{"compound": "Sn5SSe8Te", "space_group": "P3m1", "system": "on the lattice of Pt5SSe8Te", "method": "r2SCAN+D3(BJ)", "density of states within about 0.4 eV of the Fermi level [states/eV per atom]": 0.169}
{"compound": "orthorhombic TiNbMo₁₄", "space_group": "Cmmm, orthorhombic", "system": "uniaxial strain ε = +3% along [001]", "method": "r2SCAN", "density of states within about 0.4 eV of the Fermi level [states/eV per atom]": 0.564, "uniaxial stress, positive in tension [GPa]": 7.888}
{"compound": "tetragonal Mn₅Fe₂Pd₇", "space_group": "P4/mmm, tetragonal", "method": "r2SCAN", "remark": "not the ground state", "density of states within about 0.4 eV of the Fermi level [states/eV per atom]": 0.523, "spin polarisation near the Fermi level [%]": -52.48, "largest spin moment on one atom [μB]": 4.248}
{"compound": "Mn5B2", "space_group": "C2/c", "system": "+3% uniaxial strain along [010]", "method": "HSE06", "remark": "doubtful: the result may owe much to the strain of another method's geometry", "density of states within about 0.4 eV of the Fermi level [states/eV per atom]": 0.311, "spin polarisation near the Fermi level [%]": -19.79, "largest spin moment on one atom [μB]": 3.183}
{"compound": "monoclinic Ag₂CuAu₉", "space_group": "C2/m, monoclinic", "system": "+1.5% (100) biaxial strain", "method": "OFR2", "density of states within about 0.4 eV of the Fermi level [states/eV per atom]": 0.268}
{"compound": "tetragonal V₃Se", "space_group": "I4̄2m, tetragonal", "method": "HSE06", "density of states within about 0.4 eV of the Fermi level [states/eV per atom]": 0.552}
{"compound": "tetragonal Ru₂CuAl₂Ga", "space_group": "I4/mmm, tetragonal", "method": "PBEsol", "density of states within about 0.4 eV of the Fermi level [states/eV per atom]": 0.436}
{"compound": "tetragonal LiMgIr₈Zn₂Ga₄", "space_group": "I4/mmm, tetragonal", "method": "r2SCAN", "density of states within about 0.4 eV of the Fermi level [states/eV per atom]": 0.392}
{"compound": "triclinic Y₂Au₂ZnHg₂", "space_group": "P1̄, triclinic", "method": "HSE06", "remark": "doubtful: a label or description may not fit the structure that was computed", "density of states within about 0.4 eV of the Fermi level [states/eV per atom]": 0.430}
{"compound": "Ba2MnTeO6", "space_group": "P4/mmm", "system": "P4/mmm order with 33% unlike pairs", "method": "HSE06", "density of states within about 0.4 eV of the Fermi level [states/eV per atom]": 0.086, "spin polarisation near the Fermi level [%]": 34.71, "largest spin moment on one atom [μB]": 3.808, "lab value": "Ba2MnTeO6 (Fm-3m): ordered moment = 4.34 μB (for Mn, 2.1 K, neutron powder diffraction)"}
{"compound": "Nb2MoReSe8", "space_group": "P3m1", "system": "-3% biaxial strain in the (0001) plane", "method": "rev-vdW-DF2", "density of states within about 0.4 eV of the Fermi level [states/eV per atom]": 0.578}
{"compound": "trigonal VMo₂Si₃C₆", "space_group": "P3m1, trigonal", "system": "uniaxial strain ε = +2% along [11̄00]", "method": "PBEsol", "density of states within about 0.4 eV of the Fermi level [states/eV per atom]": 0.312, "energy relative to the unstrained cell [meV/atom]": 3.750, "uniaxial stress, positive in tension [GPa]": 5.349}
{"compound": "tetragonal Mo₄CrSi₃", "space_group": "I4/mcm, tetragonal", "system": "+1% biaxial (100) strain at constant perpendicular cell length", "method": "r2SCAN", "density of states within about 0.4 eV of the Fermi level [states/eV per atom]": 0.677, "energy relative to the unstrained cell [meV/atom]": 4.770, "mean in-plane stress, positive in tension [GPa]": 5.639}
{"compound": "hexagonal MnGe", "space_group": "P6/mmm, hexagonal", "system": "ferromagnetic", "method": "r2SCAN+rVV10", "density of states within about 0.4 eV of the Fermi level [states/eV per atom]": 0.355, "spin polarisation near the Fermi level [%]": -26.66, "largest spin moment on one atom [μB]": 2.445, "lab value": "MnGe (B20 cubic, P213): ordered moment = 1.83 μB (for Mn, 10 K, neutron powder diffraction)"}
{"compound": "rhombohedral YSc₇N₈", "space_group": "R3̄m, rhombohedral", "method": "GAM", "density of states within about 0.4 eV of the Fermi level [states/eV per atom]": 0.043}
{"compound": "IrAlO4", "space_group": "I41md", "method": "r2SCAN", "density of states within about 0.4 eV of the Fermi level [states/eV per atom]": 0.297}